r²SCAN+SOC predicts that TiTa3C2P2 in P3m1 (at the lattice parameters of TiV3C2P2) has an electronic DOS in a window of about ±0.2 eV centered on the Fermi energy of 0.227 states/eV per atom.
r²SCAN+D3(BJ) predicts that CaLaAsTe in R3m has a hole conductivity effective mass (directional harmonic mean) of 0.592 m₀.
PBEsol gives Ba3SrMg2P4 (barium strontium magnesium phosphide) in Cm a hole conductivity effective mass (directional harmonic mean) of 0.529 m₀, a modulus of rigidity (Hill average) of 26.26 GPa, a VRH-averaged elastic modulus E of 65.42 GPa, a largest normal-mode wavenumber at the simulation cell's Brillouin-zone center of 306.6 cm⁻¹, a mixing enthalpy with respect to Cmc21 Ba2MgP2 and Cmc21 Sr2MgP2 of -6.386 meV/atom and a Poisson's ratio (Voigt–Reuss–Hill average) of 0.246.
PBEsol predicts that Cs2VMnF6 (cesium vanadium manganese fluoride) in Fm-3m has a mean atomic volume of 16 Å³/atom.
r2SCAN gives GaAl2BAs4 in R3m a hole conductivity effective mass (directional harmonic mean) of 0.179 m₀.
HSE06 predicts that Cd5STe4 in Imm2 has a theoretical band gap of 1.3 eV.
HSEsol gives intermetallic MgPd2Zn3 in P6/mmm an electronic DOS in a window of about ±0.2 eV centered on the Fermi energy of 0.297 states/eV per atom.
SCAN gives ilmenite-type manganese titanate (remark: doubtful: it includes the strain energy of another functional's geometry) a formation energy per atom of -2.9 eV atom⁻¹. Measurements on it find a formation enthalpy of -1358.6 kJ/mol (pyrophanite, 298.15 K).
r2SCAN gives Hf2TiInC (hafnium titanium indium carbide) in P4/mmm an electronic DOS in a window of about ±0.2 eV centered on the Fermi energy of 0.648 states/eV per atom, an orientationally averaged unscreened plasma frequency of 3.218 eV, a bare in-plane plasma frequency ωp,ab of 3.442 eV, a Drude plasma frequency for light polarized along c of 2.716 eV, a direction-averaged ρλ of 16.02 10⁻¹⁶ Ω m² and a resistivity–mean free path product in the basal plane of 14.21 10⁻¹⁶ Ω m².
SevenNet-l3i5 (machine-learned potential) gives CsRb2InBr3Cl in Pm (-1.6% biaxial strain in the (001) plane) a strain energy of 0.665 meV/atom and an average in-plane stress (tensile positive) of -0.170 GPa.
HSEsol+SOC gives intermetallic SrMgAu2Ga2 in P-3m1 a theoretical band gap of 0.0 eV.
B1WC predicts that Bi2TlO4F in C2/m has a theoretical band gap of 2.7 eV.
r²SCAN+rVV10 gives intermetallic HfRuIrAl in F-43m a mean atomic volume of 15 Å³/atom.
rVV10 predicts that Zr2SSe2Te in P3m1 has an elastic constant C33 of 43.50 GPa, an elastic constant C44 of 10.61 GPa and a Poisson's ratio (Voigt–Reuss–Hill average) of 0.251.
PET-OMat-S (machine-learned potential) predicts that InGa4N2As3 in R3m has a mean atomic volume of 20 Å³/atom.
r2SCAN gives In5P2Sb3 in Imm2 a lowest Γ-point phonon frequency excluding acoustic modes (imaginary reported as negative) of 38.89 cm⁻¹, an average lattice thermal conductivity at room temperature of 11.32 W m⁻¹ K⁻¹ and an average κL at room temperature (isotopically pure) of 11.36 W m⁻¹ K⁻¹.
PET-MAD-S 1.6 (machine-learned potential) gives Hg4SSeTe2 in P-42m a compression modulus of 44 GPa.
PET-OMat-S (machine-learned potential) predicts that osmium tetraphosphide (OsP4) in C222_1 has a mean atomic volume of 16 Å³/atom.
rMS-RPBEl gives Cu2Au in Immm an electronic DOS in a window of about ±0.2 eV centered on the Fermi energy of 0.277 states/eV per atom and an average band velocity magnitude at EF of 9.871 10⁵ m/s.
PBEsol predicts that YAlCO in R-3m has a compression modulus of 162 GPa.
PET-OMAD-S (machine-learned potential) gives LaRu2In2C (lanthanum ruthenium indium carbide) in P4/mmm a formation energy per atom of -0.2 eV atom⁻¹.
HSE06 predicts that CsZnTlCl4 in I4mm (remark: without LO-TO splitting) has a highest optical phonon frequency at Γ of 248 cm⁻¹.
rVV10 predicts that W2SnS3Se3 in Cm (+0.8% biaxial strain in the (001) plane) has a mean atomic volume of 22 Å³/atom.
PBEsol predicts that La3CuGe3 (lanthanum copper germanide) in Imm2 ((001) biaxial strain, ε = -2%) has a lowest Γ-point phonon frequency excluding acoustic modes (imaginary reported as negative) of 54.83 cm⁻¹.
PBEsol predicts that α-potassium bifluoride in I4/mcm has a formation energy per atom of -2.3 eV atom⁻¹. Experimentally, it has a formation enthalpy of -927.7 kJ/mol, or -2.404 eV/atom (298.15 K).
PBEsol gives InScY4Sb6 (indium scandium yttrium antimonide) in Cm a modulus of rigidity (Hill average) of 7.62 GPa, a VRH-averaged elastic modulus E of 21.65 GPa, a Poisson's ratio (Voigt–Reuss–Hill average) of 0.421, a polycrystalline P-wave velocity of 3.333 km s⁻¹, a vt (polycrystal) of 1.233 km s⁻¹ and a Debye characteristic temperature from elastic data of 128.1 K.
PET-OMAD-S (machine-learned potential) gives gamma-CuTi-type AgTi a mean atomic volume of 17 Å³/atom. Experimentally, AgTi (P4/mmm) has a volume of 17.17 Å³/atom (diffraction).
r2SCAN predicts that NbO in P4/nmm has an electronic DOS in a window of about ±0.2 eV centered on the Fermi energy of 0.706 states/eV per atom and an average band velocity magnitude at EF of 3.359 10⁵ m/s.
LDA predicts that palmierite-type Ba3Nb2O8 in R-3m (-1% biaxial strain in the (10-10) plane) has a mean atomic volume of 16 Å³/atom. In the lab, unstrained Ba3Nb2O8 (R-3m) shows a volume of 17.29 Å³/atom (diffraction).
r2SCAN gives intermetallic MgCdZn2 in I4/mmm (at the lattice parameters of MgAuZn2) a theoretical band gap of 0.0 eV.
HSE06 predicts that B2 cadmium oxide (remark: doubtful: it includes the strain energy of another functional's geometry) has a ΔE relative to the WZ phase of 436.1 meV/atom.
WC predicts that Na2HgSiS4 in I-42m has a mean atomic volume of 24 Å³/atom.